Computed values

## NO₂ (nitrogen(IV) oxide) (space group P1), spin-unpolarized
r2SCAN+rVV10 results
elastic shear modulus: 6.5 GPa
Young's modulus of elasticity: 16.8 GPa

## MnNi₃Al₂ (space group P3̄m1)
r2SCAN results
elastic shear modulus: 69 GPa
Young's modulus of elasticity: 183 GPa

## TaOs (space group P4/mmm)
PBE results
elastic shear modulus: 95.6 GPa
Young's modulus of elasticity: 258 GPa

## MnCo4Ga2Al (space group P4/mmm)
r2SCAN results
elastic shear modulus: 101 GPa
Young's modulus of elasticity: 255 GPa

## Th₆PbSnC₂ (space group Fm3̄m)
r2SCAN results
elastic shear modulus: 50.2 GPa
Young's modulus of elasticity: 127 GPa

## MgNiCuIn (space group F4̄3m)
r2SCAN results
elastic shear modulus: 46 GPa
Young's modulus of elasticity: 120 GPa

## Rh₆Te (space group P4/mmm)
PBE results
elastic shear modulus: 75.8 GPa
Young's modulus of elasticity: 200 GPa

## Ta₃WMoC₄ (space group R3m), spin-unpolarized
r2SCAN results
elastic shear modulus: 179 GPa
Young's modulus of elasticity: 454 GPa

## Dy₄Ir₇Sn₆ (space group R3̄m)
r2SCAN results
elastic shear modulus: 59 GPa
Young's modulus of elasticity: 154 GPa

## Lu₃SnC (space group Pm3̄m)
r2SCAN results
elastic shear modulus: 77 GPa
Young's modulus of elasticity: 184 GPa

## Ta2VN3 (space group P-62m)
r2SCAN results
elastic shear modulus: 250.4 GPa
Young's modulus of elasticity: 604 GPa

## HfTaC₂ (space group R3̄m)
r2SCAN results
elastic shear modulus: 220.2 GPa
Young's modulus of elasticity: 528 GPa
observed: HfTaC2 (alloy, Fm-3m): Young's modulus = 523.8 GPa